Simulation summary

Within r2SCAN+U, Cu3PdO4 (copper palladium oxide) [#47] is found to have a maximum local moment m_max of 0.63 μ_B, a saturation magnetization of 0.00 T, a magnitude of the spin polarization at the Fermi level of 0.00 % and an energy advantage of parallel spin alignment over the best alternative arrangement of -21 meV per magnetic atom.

rutile manganese(IV) oxide was studied in hybrid DFT (HSE06), where its maximum local moment m_max equals 2.53 μ_B, its saturation magnetization equals 0.00 T and its energy advantage of parallel spin alignment over the best alternative arrangement equals -30 meV per magnetic atom. Measurements on it find an ordered moment of 2.34 μB (for Mn).

Within DFT (r2SCAN), MnFe4N5 (manganese iron nitride) [#87] is found to have a maximum local moment m_max of 3.31 μ_B, a saturation magnetization of 0.00 T, a magnitude of the spin polarization at the Fermi level of 0.00 % and an energy advantage of parallel spin alignment over the best alternative arrangement of -30 meV per magnetic atom.

LaYIrO5 (lanthanum yttrium iridium oxide) [#59] was studied in DFT (r2SCAN), where its maximum local moment m_max equals 0.20 μ_B, its saturation magnetization equals 0.04 T, its magnitude of the spin polarization at the Fermi level equals 18 % and its energy advantage of parallel spin alignment over the best alternative arrangement equals 5 meV per magnetic atom.